{"formula": "eta2-AlCu", "sg": "C2/m", "case": "+0.75% biaxial strain in the (001) plane", "xc": "EAM (force field)", "cell volume per atom [Å^3/atom]": 14, "measured": "unstrained AlCu (C2/m): volume = 14.03 Å³/atom (diffraction)"}
{"formula": "CoPtNi6Si8", "sg": "Pm", "case": "-3% biaxial strain in the (001) plane, other dimensions held", "xc": "PET-OMat-S (machine-learned potential)", "strain energy Es [meV per atom]": 27.49, "average in-plane stress (tensile positive) [GPa]": -12.67}
{"formula": "Mg4Ag2Au4InHg", "sg": "#10", "xc": "PET-OMat-S (machine-learned potential)", "cell volume per atom [Å^3/atom]": 19}
{"formula": "NiPd2CuSn4", "sg": "#12", "case": "+2.4% uniaxial strain along [001]", "xc": "PET-MAD-S 1.6 (machine-learned potential)", "cell volume per atom [Å^3/atom]": 19}
{"formula": "Ni3Sn2Sb", "sg": "#63", "xc": "BEEF-vdW", "DOS near EF (about ±0.4 eV) [states/eV per atom]": 0.518}
{"formula": "C4H11NO2Se", "sg": "#31", "xc": "rev-vdW-DF2", "hole conductivity effective mass (directional harmonic mean) [mₑ]": 1.406}
{"formula": "Mg3WAu12", "sg": "#123", "xc": "TM", "remark": "doubtful: it includes the strain energy of another functional's geometry", "heat of formation [eV/atom]": -0.1}
{"formula": "Pt5Zn", "sg": "#123", "xc": "vdW-DF-cx", "stiffness matrix element C33 [GPa]": 298.4, "stiffness matrix element C44 [GPa]": 77.77, "νH": 0.384, "longitudinal wave velocity of the polycrystalline aggregate [km/s]": 4.101, "vt (polycrystal) [km/s]": 1.778, "Debye temperature from elastic wave velocities [K]": 243.4}
{"formula": "Ga3Al4As6Sb", "sg": "#44", "xc": "PET-MAD-S 1.6 (machine-learned potential)", "bulk modulus K [GPa]": 64}
{"formula": "NiWO4", "sg": "P2/c", "xc": "HSE", "computed band gap Eg [eV]": 3.6, "measured": "band gap = 3.0 eV (monoclinic wolframite, powder, 300 K, optical absorption)"}
{"formula": "Sr2CuInO3S", "sg": "#129", "xc": "GGA-PBEsol", "median ħω of optical transitions [eV]": 6.024, "hole conductivity effective mass (directional harmonic mean) [mₑ]": 0.889}
{"formula": "3R-WS2", "case": "+1.5% uniaxial strain along [1-100]", "xc": "HSE06+D3", "cell volume per atom [Å^3/atom]": 18, "measured": "unstrained WS2 (R3m): volume = 17.74 Å³/atom (diffraction)"}
{"formula": "cinnabar (HgS)", "xc": "r2SCAN+D3(BJ)", "remark": "doubtful", "cell parameter a [Å]": 4.185, "measured": "a = 4.15, c = 9.5 Å (cinnabar)"}
{"formula": "SrMgAg2In2", "sg": "#164", "case": "+0.5% biaxial strain in the (0001) plane", "xc": "BLYP", "DOS near EF (about ±0.2 eV) [states/eV per atom]": 0.431}
{"formula": "TaNbN2", "sg": "#51", "xc": "r²SCAN", "DOS near EF (about ±0.2 eV) [states/eV per atom]": 0.168}
{"formula": "Rb2ZnH4", "sg": "#139", "xc": "GGA-PBEsol", "cell volume per atom [Å^3/atom]": 16}
{"formula": "TiTaO4", "sg": "P21/c", "xc": "HSE", "largest atomic spin magnetic moment [μ_B]": 0.859}
{"formula": "Na3SbTe4", "sg": "#65", "xc": "PET-MAD-S 1.6 (machine-learned potential)", "remark": "doubtful: it relaxed to a cell whose proportions differ from the given one's by over 8%", "cell volume per atom [Å^3/atom]": 30}
{"formula": "MgRh4Ga3", "sg": "#65", "xc": "PET-OMAD-S (machine-learned potential)", "bulk modulus K [GPa]": 172}
{"formula": "ZrAuSb", "sg": "#62", "xc": "MS-PBEl", "cell volume per atom [Å^3/atom]": 21}
{"formula": "Ca2PbBr6", "sg": "#162", "xc": "PET-OMat-S+D3(BJ) (machine-learned potential)", "heat of formation [eV/atom]": -2.0}
{"formula": "Ba2FeF6", "sg": "#139", "case": "spins alternating (001) planes", "xc": "r²SCAN", "cell parameter a [Å]": 4.215, "c [Å]": 15.43, "theoretical density [g cm⁻³]": 5.386, "mean nearest-neighbor separation [Å]": 2.271}
{"formula": "Y2Co4Si3P", "sg": "#99", "case": "spins alternating (001) planes", "xc": "HSE", "computed band gap Eg [eV]": 0.0}
{"formula": "C7H5Cl2NO2", "sg": "#2", "xc": "rVV10", "computed direct gap Eg,dir [eV]": 2.659}